Task: estimate the DFT (PBE) result for YNa2Te2F (Cmmm).
Answer: hole effective mass mh* harmonically averaged over directions 0.679 m₀

Q: What does DFT (PBE) give for B2 NiAl (Pm-3m) (+1.5% biaxial strain in the (111) plane, other dimensions held)?
A: The mean NN distance is 2.504 Å, the shortest Ni–neighbor distance in the first coordination shell is 2.504 Å and the d_max from Ni to its first coordination shell is 2.538 Å.

Q: What does SevenNet-l3i5 (machine-learned potential) give for Zn3Mg3S4Se2 (Cm)?
A: The enthalpy of formation is -0.91 eV per atom.

Task: estimate the r2SCAN+rVV10 result for MgSnSe2 (P4mm) (pressurized to 3 GPa).
Answer: density of states N(E) averaged over approximately EF ± 0.2 eV 0.131 states/eV per atom

Task: estimate the DFT (PBE) result for CdPbSeTe (R3m) (pressurized to 6 GPa).
Answer: lowest optical phonon frequency at Γ (imaginary shown as negative) 73.20 cm⁻¹

Task: estimate the DFT-LDA result for VSSe (P-6m2) (in the ferromagnetic phase).
Answer: density of states N(E) averaged over approximately EF ± 0.2 eV 0.965 states/eV per atom, spin polarization ratio near the Fermi energy -5.44 % and largest atomic spin magnetic moment 0.294 Bohr magnetons

Q: What does DFT-LDA give for GaN (P-6m2) (pressurized to 10 GPa)?
A: The density of states N(E) averaged over approximately EF ± 0.2 eV is 0.253 states/eV per atom, the avg. Fermi velocity vF is 4.957 10⁵ m/s and the H − H(P63/mmc) is 632.8 meV/atom.

Task: estimate the optB88-vdW result for Pd3Nb2S8 (Pbam).
Answer: cell volume per atom 20.4 A^3/atom

Task: estimate the AM05 result for ordered Na0.5Li0.5Zr2O4 (F-43m) (remark: doubtful: it includes the strain energy of another functional's geometry).
Answer: enthalpy of formation -3.03 eV per atom

Q: What does DFT (PBE) give for AlCo2Lu2 (Fdd2)?
A: The enthalpy of formation is -0.40 eV per atom.

Q: What does DFT-LDA give for 1T-HfS2 (P-3m1)?
A: The G_Hill is 35.28 GPa, the modulus of elasticity (Hill average) is 85.63 GPa, the elastic stiffness coefficient c11 is 159.2 GPa, the elastic stiffness coefficient c12 is 30.77 GPa and the elastic stiffness coefficient c13 is 13.48 GPa.

Q: What does DFT (PBEsol) give for ordered Sr0.5Ca0.5Cd2Bi2 (P2/m) (+3% equibiaxial strain in (001), other strain components zero)?
A: The mean NN distance is 3.056 Å, the shortest Bi–neighbor distance in the first coordination shell is 2.973 Å and the d_max from Bi to its first coordination shell is 3.473 Å.

Q: What does DFT-LDA give for IrRu2NbO8 (Cmm2) (-1% [001] uniaxial strain)?
A: The density of states N(E) averaged over approximately EF ± 0.4 eV is 0.484 states/eV per atom, the elastic strain energy is 0.802 meV/atom and the uniaxial stress (tension positive) is -2.193 GPa.

Q: What does HSE06 hybrid DFT give for Nb6AsP5 (C2) (+3% uniaxial strain along [100])?
A: The calculated bandgap is 0.00 eV.

Task: estimate the DFT (PBE) result for SrF2 (Pmc21).
Answer: cell volume per atom 17.8 A^3/atom
In experiments on SrF2 (Fm-3m), the volume is 16.26 Å³/atom (diffraction).

Task: estimate the DFT (PBEsol) result for SnPbRb2F6 (P4/mmm).
Answer: enthalpy of formation -2.42 eV per atom

Task: estimate the LAK result for a nanosheet of WSe2.
Answer: calculated bandgap 1.88 eV

Q: What does DFT (PBE) give for Ge4Sn2S4TeSe (Amm2)?
A: The calculated density is 4.949 g/cm^3, the mean NN distance is 2.601 Å, the lattice parameter a is 5.747 Å, the unit-cell parameter b is 5.747 Å, the lattice constant c is 17.53 Å and the average distance from the Ge site to the atoms in its nearest-neighbour shell is 2.864 Å.

Q: What does PBEsol+D3(BJ) give for low quartz (SiO2) (+2.4% equibiaxial strain in (0001), other strain components zero)?
A: The me* is 2.11 m₀.
Experimentally, SiO2 (amorphous) has an electron mass of 0.5 m_e (film, tunnelling effective mass, thermally grown thin oxide, Fowler-Nordheim tunnelling).

Task: estimate the PET-OMat-S (machine-learned potential) result for BaSrCrO3 (Imm2) (at 3 GPa) (remark: doubtful: it relaxed to a cell whose proportions differ from the given one's by over 8%).
Answer: cell volume per atom 16.3 A^3/atom

Q: What does DFT (PBE) give for InSc2N3 (P-3m1) ([0001], [1-100] shear strain component = +1.2%)?
A: The mean NN distance is 2.270 Å, the shortest N–neighbor distance in the first coordination shell is 2.241 Å and the d_max from N to its first coordination shell is 2.342 Å.

Q: What does mBJ give for AlGe2TaO6 (Fm-3m) (pressurized to 6 GPa)?
A: The calculated direct band gap is 2.853 eV.

Task: estimate the SCAN result for a sheet of SnGeBi4Te8 (remark: doubtful: the k-points may have missed a band edge, or a crossing of bands).
Answer: ionization potential 5.19 eV

Task: estimate the DFT (PBE) result for TaMoTe4 (P-6m2) (remark: doubtful: it includes the strain energy of another functional's geometry).
Answer: enthalpy of formation -0.26 eV per atom

Q: What does DFT (PBE) give for ordered Sr0.5Ca0.5RuO3 (I-42m) (-1.5% [100] uniaxial strain)?
A: The density of states N(E) averaged over approximately EF ± 0.2 eV is 0.448 states/eV per atom, the spin polarization ratio near the Fermi energy is -45.62 %, the largest atomic spin magnetic moment is 1.334 Bohr magnetons, the elastic strain energy is 1.470 meV/atom and the uniaxial stress (tension positive) is -2.481 GPa.

Q: What does GFN1-xTB (tight binding) give for ordered Ge0.8Si0.2 (Imma) ((010) plane strained biaxially by -2.25%)?
A: The cell volume per atom is 23.2 A^3/atom.

Q: What does PET-OMAD-S (machine-learned potential) give for ordered In0.5Ga0.125Sc0.375N (P3m1)?
A: The elastic stiffness coefficient c44 is 47.12 GPa, the VRH Poisson's ratio is 0.340, the isotropic aggregate VP is 6.123 km s⁻¹, the aggregate shear-wave velocity VS is 3.014 km s⁻¹ and the Debye temperature from elastic wave velocities is 413.6 K.

Task: estimate the LAK result for Sn2Si3C4Ge (P3m1) (-2.25% biaxial strain in the (0001) plane, other dimensions held).
Answer: density of states N(E) averaged over approximately EF ± 0.2 eV 0.138 states/eV per atom

Q: What does HSE06@PBE give for a nanosheet of MoW2S4Se2 (+1% equibiaxial in-plane strain) (remark: doubtful)?
A: The E_vac − E_CBM is 3.80 eV.

Task: estimate the DFT (PBE) result for AlGaInAs3 (P3m1) (remark: doubtful: it includes the strain energy of another functional's geometry).
Answer: enthalpy of formation -0.33 eV per atom

Q: What does r2SCAN meta-GGA give for LiK2SbI6 (Fm-3m)?
A: The cell volume per atom is 42.0 A^3/atom.

Q: What does DFT (PBEsol) give for HgLa2 (P63/mmc)?
A: The density of states N(E) averaged over approximately EF ± 0.2 eV is 1.360 states/eV per atom.